First-principles data

Formula; Symmetry; Case; measured; Theory; Remark; Result
CsErSe2; R-3m; -; -; HSEsol; 4f moments left out; magnetic moment per atom 0.00 μB per atom
Ba3Zr2O7; I4/mmm; -; -; DFT (r2SCAN); -; V/N 16.1 Å3/atom
KAuSe; Cmcm, No. 63; -; -; DFT (r2SCAN); -; theoretical VBM–CBM gap 2.23 eV
Ra4Bi2O; I4mm, No. 107; -; -; r²SCAN+rVV10; -; V/N 40.5 Å3/atom
Ni7As; Fm-3m, No. 225; -; -; DFT (r2SCAN); -; "width of the hyperbolic energy window 0.00 eV; chroma C* 1; L* colour parameter 84; color coordinate a* 0.00; color coordinate b* 1; smallest principal plasma frequency ħω_p 4.22 eV"
BaFe(PO4)2; C2/m, No. 12; -; -; r²SCAN+U; -; "shear modulus G 36 GPa; elastic modulus (E) 89 GPa"
GdMnO3; Pnma, No. 62; -; bulk modulus 190 GPa (orthorhombic, synchrotron XRD); DFT (r2SCAN); -; bulk modulus B0 164 GPa
MgTi4N5; C2/m, No. 12; spin-orbit: if heavy; -; r²SCAN with the coupling to phonons; -; Sommerfeld coefficient γ (r2SCAN, SOC-corrected where applicable) 15.18 mJ/(mol K²)
Ag2GaBSe4; I-4; -; -; a fit to the RPA's screening (on r²SCAN's bands); -; inverse screening length 1.25 Å⁻¹
K2AgNbS4; Fddd, No. 70; -; -; DFT (r2SCAN); -; theoretical VBM–CBM gap 2.43 eV
1T-Li2NiO2; -; -; -; hybrid DFT (HSE06); -; "theoretical direct band gap 5.37 eV; ρ 4.20 g/cc; energy above the lowest-energy combination of other phases -2 meV atom⁻¹"
AlTi2O5; Cmcm, No. 63; -; -; HSEsol; -; theoretical VBM–CBM gap 1.36 eV
AuSi; Cmcm; -; -; DFT (PBEsol); -; "shear modulus G 28 GPa; elastic modulus (E) 73 GPa"
PtGaSn; F-43m; -; -; DFT (r2SCAN); -; "shear modulus G 28 GPa; elastic modulus (E) 78 GPa"
Sr3Al3N5; P-1; (100) surface; -; DFT (r2SCAN); -; surface formation energy 1.03 J/m²
Cu2MgSiSe2S2; C2, No. 5; -; -; hybrid DFT (HSE06); -; highest principal lattice thermal conductivity at 300 K from the Peierls–Boltzmann equation with the HSE06 hybrid functional 4.46 W/mK
double perovskite Sr2AlNbO6; -; -; -; r²SCAN+rVV10; -; bulk modulus B0 189 GPa
Sc3Co2Ge3; Cmcm, No. 63; -; volume 16.76 Å³/atom (diffraction); DFT (r2SCAN); -; V/N 16.5 Å3/atom
YInS3; P21/m, No. 11; -; -; DFT (r2SCAN); -; "ρ 3.58 g/cc; energy above the lowest-energy combination of other phases 52 meV atom⁻¹; energy of cohesion 4.61 eV/atom"
BiPdS; P213, No. 198; -; -; r²SCAN, from the optical spectrum; -; Drude plasma frequency 2.46 eV
Mo2C; P-31m, No. 162; -; -; DFT (r2SCAN); -; r2SCAN electron-phonon resistivity at 300 K in the lowest-resistivity direction, including any SOC correction 48.16 micro-ohm cm
Cs2Th2S5; Cmce, No. 64; -; -; r²SCAN+rVV10; -; theoretical VBM–CBM gap 1.50 eV
Gd3BiO3; C2/m; -; -; Meep, on r²SCAN with the gap of HSE06; -; "wire-grid PER at 365 nm 19.5 dB; wire-grid polarizer transmittance at 365 nm 69 %"
ordered Mg0.5Hg0.5Te; R3m, No. 160; (11-20) facet; -; DFT (r2SCAN); -; surface formation energy 0.26 J/m²